{"compound": "(11-20)-oriented Ga3InN2As2 surface", "space_group": "P3m1, trigonal", "system": "7.2 Å film", "method": "HSE03", "calculated energy band gap [eV]": 1.04}
{"compound": "ZnGePAs", "space_group": "I212121, orthorhombic", "system": "substitutional Si impurity at the Ge site (SiGe), 1 in 8", "method": "r²SCAN+D3(BJ)", "energy of substitution [eV]": -0.33}
{"compound": "Al5PtCo4", "space_group": "P4/mmm, tetragonal", "method": "PBEsol", "volume [Å3/atom]": 11.9}
{"compound": "Al2InPSb2", "space_group": "Imm2, orthorhombic", "method": "PBEsol", "remark": "doubtful", "effective mass of electrons [m_e]": 0.09}
{"compound": "AuAgTe", "space_group": "C2/m, monoclinic", "method": "PBEsol", "N(E) within ~0.4 eV of E_F [states/eV per atom]": 0.220}
{"compound": "(001)-oriented Al2Zn2Au5 surface", "space_group": "C2/m, monoclinic", "system": "10.4 Å film", "method": "rev-vdW-DF2", "workfunction [eV]": 4.82}
{"compound": "(11-20)-oriented Al6Cu2CoRu surface", "space_group": "P3m1, trigonal", "system": "4.1 Å film", "method": "r²SCAN", "N(E) within ~0.2 eV of E_F [states/eV per atom]": 0.659}
{"compound": "(001)-oriented Ca4Ba3 surface", "space_group": "I4/mmm, tetragonal", "system": "15.5 Å film", "method": "r²SCAN", "N(E) within ~0.2 eV of E_F [states/eV per atom]": 1.424}
{"compound": "(010)-oriented Au9Ti surface", "space_group": "C2/m, monoclinic", "system": "8.0 Å film", "method": "HSEsol", "calculated energy band gap [eV]": 0.00}
{"compound": "Pd2AuTe6", "space_group": "P-31m", "system": "(11-20) surface, 14.2 Å film", "method": "HSE06", "calculated energy band gap [eV]": 0.00}
{"compound": "HfTiZrNi4Si4", "space_group": "Imm2", "method": "PBEsol", "Hill shear modulus [GPa]": 116.4, "polycrystalline Young's modulus (Hill) [GPa]": 289.3, "frequency of the highest optical mode at Γ in the computed cell [cm⁻¹]": 432.6, "alloy formation enthalpy from the Immm parent compounds Hf2ZrNi4Si4 and Ti2ZrNi4Si4 [meV atom⁻¹]": 4.906, "ν_H": 0.243, "longitudinal sound speed in the polycrystalline material [km/s]": 6.769}
{"compound": "CaZrIr2Al", "space_group": "I-4m2", "method": "MACE-MPA-0 (machine-learned potential)", "elastic stiffness constant C44 [GPa]": 22.27, "ν_H": 0.380, "longitudinal sound speed in the polycrystalline material [km/s]": 4.061, "transverse acoustic velocity v_T in polycrystalline form [km/s]": 1.784, "Debye temperature derived from elastic moduli [K]": 219.5}
{"compound": "Ti3TaC", "space_group": "C2/m", "system": "B substituting for C, 1 in 6", "method": "HSE06", "N(E) within ~0.4 eV of E_F [states/eV per atom]": 0.639}
{"compound": "In3Sc2Ca", "space_group": "P4/mmm, tetragonal", "method": "r²SCAN", "lattice constant a [Å]": 3.642, "unit-cell edge length c [Å]": 10.94, "density ρ [g/cm3]": 5.431, "avg. NN distance r_NN [Å]": 3.118, "minimum nearest-neighbour distance [Å]": 3.078}
{"compound": "Al4AgCu5Co4", "space_group": "P-1, triclinic", "method": "PBEsol", "remark": "doubtful: the cell and its end members may not have kept one structure", "alloy formation enthalpy from the C2/m parent compounds Co2Ag3Al2 and Co2Cu3Al2 [meV atom⁻¹]": 9.302}
{"compound": "Mn3Hf2Ge", "space_group": "R-3m, rhombohedral", "method": "PBEsol+DMFT", "maximum long-time d-shell magnetic moment in the paramagnetic phase [Bohr magnetons]": 0.847, "maximum instantaneous local moment of a d shell [Bohr magnetons]": 2.169}
{"compound": "Mg2YPd4Al", "space_group": "R-3m", "system": "(10-10) surface, 3.9 Å film", "method": "HSE06", "workfunction [eV]": 3.44}
{"compound": "PdV2", "space_group": "Fd-3m, cubic", "system": "neutral vanadium monovacancy (v_V), 24-atom cell", "method": "PBEsol", "remark": "doubtful: the average over energy may be far from the value at the Fermi level itself, and can even change the other way", "N(E) within ~0.4 eV of E_F [states/eV per atom]": 1.014}
{"compound": "CuPt", "space_group": "I41/amd, tetragonal", "system": "neutral Cu monovacancy (VCu), 32-atom cell, Pt-rich", "method": "r²SCAN+D3(BJ)-ATM", "formation enthalpy [eV]": 1.19}
{"compound": "MoVO5", "space_group": "P4/n, tetragonal", "expt.": "ordered moment 0.41 μB (for V, 2 K, neutron powder diffraction)", "method": "HSE06", "largest atomic spin magnetic moment [Bohr magnetons]": 0.732}
{"compound": "α-cristobalite SiO2", "space_group": "P41212", "system": "Au substituting for Si, 6.25% Au", "method": "r²SCAN", "total magnetization of the cell [Bohr magnetons]": 1, "largest atomic spin magnetic moment [Bohr magnetons]": 0.271}
{"compound": "Sn2La2O7 pyrochlore", "system": "substitutional Si impurity at the O site (SiO) (next to 2 Sn), 1 in 28", "method": "r²SCAN", "energy of substitution [eV]": 9.48}
{"compound": "MgHfAl2", "space_group": "P4/mmm", "method": "N12-SX", "N(E) within ~0.4 eV of E_F [states/eV per atom]": 0.251}
{"compound": "(11-20)-oriented IrF3 surface", "space_group": "R-3c, rhombohedral", "system": "7.4 Å film", "method": "HISS+SOC", "remark": "doubtful: it includes the strain energy of another functional's geometry", "γ_surf [J m⁻²]": 1.31}
{"compound": "GaPt4Sc5", "space_group": "P4/mmm, tetragonal", "system": "substitutional Al impurity at the Ga site (AlGa), 1 in 4", "method": "PBEsol", "energy of substitution [eV]": 0.33}
{"compound": "Sn2OF5", "space_group": "C2/m", "system": "Ge substituting for Sn (site 1 of 3), 12.5% Ge", "method": "revTPSS", "calculated largest gap near E_F [eV]": 2.425, "calculated HOMO-LUMO energy gap ΔE_HL [eV]": 2.425}
{"compound": "TaSi2", "space_group": "P3112, trigonal", "system": "substitutional Ag impurity at the Ta site (AgTa), 1 in 9", "method": "PBEsol", "energy of substitution [eV]": 3.72}
{"compound": "(110)-oriented Pd2LaGeSb surface", "space_group": "P4/nmm, tetragonal", "system": "6.7 Å film", "method": "mBEEF", "remark": "doubtful: it includes the strain energy of another functional's geometry", "γ_surf [J m⁻²]": 1.12}
{"compound": "RuPt", "space_group": "P4/nmm", "system": "(110) surface, 7.6 Å film", "method": "HSEsol", "N(E) within ~0.2 eV of E_F [states/eV per atom]": 0.843}
{"compound": "Ni10SnSiSe4", "space_group": "Cmmm", "method": "r²SCAN-L", "N(E) within ~0.4 eV of E_F [states/eV per atom]": 0.605}
{"compound": "ReWSSe3", "space_group": "Pmn21, orthorhombic", "method": "rVV10", "enthalpy of formation [eV/atom]": -0.34}
{"compound": "AlGa5P5Sb", "space_group": "Pmm2, orthorhombic", "system": "neutral Ga-on-P antisite (GaP) (site 2 of 5), 24-atom cell", "method": "r²SCAN+D4", "remark": "doubtful", "total magnetization of the cell [Bohr magnetons]": 0.403, "largest atomic spin magnetic moment [Bohr magnetons]": 0.079}